Simulation summary

With HSE12s, we obtain for Sc2Cu2Sn [P4/mbm] a DOS within ~0.2 eV of E_F of 0.331 states/eV per atom.
With hybrid DFT (HSE06), we obtain for CaFeCoC2 [I-4m2] (remark: doubtful: it includes the strain energy of another functional's geometry) an E_form of 0.32 eV atom⁻¹.
Calculations on tin substituting for cobalt in fluorite-type CoSi2 [Fm-3m] (1 out of 8) with DFT (PBEsol) yield an energy of substitution of 4.07 eV.
With hybrid DFT (HSE06), we obtain for Ruddlesden-Popper Ba2SnO4 a volume of 16.4 A^3/atom. Measurements on it find a volume of 16.17 Å³/atom (diffraction).
With rVV10, we obtain for GaAl2Te3 [C2/m] an E_form of -0.37 eV atom⁻¹.
With DFT (PBEsol), we obtain for Ta5Mo2 [I4/mmm] a lowest zone-center optical phonon frequency (negative if imaginary) of 50.30 cm⁻¹.
Calculations on AgCd2GaO4 [Aem2] with DFT-LDA (remark: doubtful: it includes the strain energy of another functional's geometry) yield an E_form of -1.20 eV atom⁻¹.
With DFT (PBEsol), we obtain for the (110) surface of CoPd4Al5 [P4/mmm] (d_slab = 8.5 Å) an average nearest-neighbour interatomic distance of 2.522 Å, a slab thickness d between the centres of the outermost atoms of 6.427 Å and a shortest interatomic distance of 2.352 Å.
Calculations on the (001) surface of Ti5MnPt6 [Immm] (d_slab = 17.6 Å) with BEEF-vdW yield a net magnetic moment μ of 0.23 μ_B/atom.
With DFT (r2SCAN), we obtain for boron substituting for germanium in ZnGePAs [I2_12_12_1] (1 out of 8) an energy of substitution of 1.02 eV.
With DFT (r2SCAN), we obtain for Pd substituting for Co (site 4 of 7) in Co7NiCu4 [P3m1] (4.76% Pd) a DOS within ~0.4 eV of E_F of 0.671 states/eV per atom, a spin polarization near the Fermi level of -52.82 %, a cell spin magnetic moment of 36.35 Bohr magnetons and a largest single-site spin moment (m_max) of 1.890 Bohr magnetons.
With RS-DDH, we obtain for a neutral Al-on-As antisite (site 1 of 5) in In2GaAl2As5 [Imm2] (30-atom cell) (remark: doubtful: the moment doesn't fit the electron count, so bands are partly filled on this k-mesh) a cell spin magnetic moment of 1 Bohr magnetons and a largest single-site spin moment (m_max) of 0.089 Bohr magnetons.
Calculations on a neutral Ti-on-Cu antisite in Ti6CuZn [P4/mmm] (32-atom cell, from the pure elements) with AM05 (remark: doubtful: it includes the strain energy of another functional's geometry) yield an E_form of 0.20 eV.
Calculations on the (001) surface of Ti8ZnSb2 [C2/m] (d_slab = 6.4 Å) with hybrid DFT (HSE06) (remark: doubtful: it includes the strain energy of another functional's geometry) yield a surface energy γ of 1.65 J/m^2.
Calculations on the neutral gold vacancy (site 2 of 3) in NiAu5Cu6 [Cmmm] (vs. pure elements, 36 atoms/cell) with DFT (r2SCAN) yield an E_form of 1.54 eV.
With HSEsol, we obtain for a (001) film of Co2Ni (about 10 Å thick ({100} on the underlying cubic axes)) a computed energy gap of 0.00 eV.
With DFT (PBEsol), we obtain for oxygen substituting for fluorine (next to 1 Sn) in Rb2PbSnF6 [R3] (1 out of 24) a unit cell dimension a of 6.718 Å, a c-axis lattice parameter of 15.24 Å, a ⟨d_NN⟩ at the dopant site of 2.021 Å and a ΔV_atom/V_atom of -2.322 %.
Calculations on Sn2PN3 [P2_1] with DFT (r2SCAN) yield a mean shortest distance from N to any other atom of 1.542 Å and a mean shortest distance from P to any other atom of 1.711 Å.
With hybrid DFT (HSE06), we obtain for lanthanum substituting for zirconium in K2Ag2ZrTe4 [C222] (1 out of 4) a computed widest DOS gap near the Fermi level E_F of 1.957 eV and a computed E_LUMO − E_HOMO of 0.000 eV.
Calculations on fluorine substituting for oxygen (site 1 of 24) in K4H4Se2Mo5O23 [C2] (1 out of 46) with DFT (PBEsol) yield a cell spin magnetic moment of 1 Bohr magnetons and a largest single-site spin moment (m_max) of 0.422 Bohr magnetons.
Calculations on the (010) surface of In4AlAs3Sb2 [Cm] (6.5 Å film) with r2SCAN+D4 yield an electron affinity of 4.43 eV.
With DD-r2SCANH, we obtain for Co substituting for Zn in zinc-blende ZnS [F-43m] (12.5% Co) (remark: doubtful: the step to a band edge, which was taken from another method's bands, may not hold here) a computed widest DOS gap near the Fermi level E_F of 3.564 eV and a computed E_LUMO − E_HOMO of 3.564 eV. When undoped ZnS (sphalerite, F-43m) is measured, the band gap is 3.6 eV (at Γ).
Calculations on cobalt substituting for tellurium in hexagonal GaTe [P6_3/mmc] (1 out of 16) with DFT (PBEsol) yield a cell spin magnetic moment of 1 Bohr magnetons and a largest single-site spin moment (m_max) of 1.490 Bohr magnetons.
With HLE17, we obtain for the (10-10) surface of Hf2TiAl3 [P6_3/mmc] (d_slab = 9.2 Å) a DOS within ~0.2 eV of E_F of 1.034 states/eV per atom.